Computed values

Within optB88-vdW, a freestanding sheet of ZrSSe (+2% biaxial strain in its plane) is found to have a CBM effective mass of 0.52 m_0.
Within r2SCAN+rVV10, a freestanding sheet of ordered WS1.5Se0.5 is found to have an electron affinity χ of 3.93 eV.
Within SevenNet-0 (machine-learned potential), calcium fluoride in Fm-3m, no. 225 (remark: without LO-TO splitting) is found to have a maximum zone-center phonon frequency (no LO-TO splitting) of 294 cm-1. In the lab, CaF2 (Fm-3m) shows a highest zone-centre phonon of 323 cm⁻¹ (fluorite, single crystal, 300 K, Raman spectroscopy).
Within PBE+D3(BJ), lutetium monosulfide in F-43m, no. 216 is found to have an E_f of -1.58 eV/atom. As measured, LuS (Fm-3m) has a formation enthalpy of -416.6 kJ/mol (powder, 298 K, Knudsen effusion mass spectrometry with Gibbs-Duhem integration).